Calculated properties

| Compound | Symmetry | measured | Functional | Result |
|---|---|---|---|---|
| Co2Si3P | Pn-3m | - | DFT-r2SCAN | D_calc 5.22 g cm⁻³; atomisation energy per atom 4.82 eV per atom; total density of states (TDOS) at E_F 0.245 per eV per atom |
| AsP | Pnma | P0.5As0.5 (alloy, Cmce): band gap 0.26 eV (absorption edge from polarised infrared reflection) | DFT-HSE06 | theoretical band gap 0.00 eV |
| Ni2Te3 | R-3c | NiTe1.5 (alloy): density 7.87 g/cm³ (powder, X-ray density) | DFT-r2SCAN | D_calc 7.70 g cm⁻³; energy above the convex hull of competing phases 56 meV atom⁻¹; atomisation energy per atom 3.39 eV per atom; total density of states (TDOS) at E_F 0.56 per eV per atom |
| β-HfNI | - | - | DFT-HSE06 | theoretical direct gap E_g^dir 2.94 eV; theoretical E_g^SOC 1.35 eV |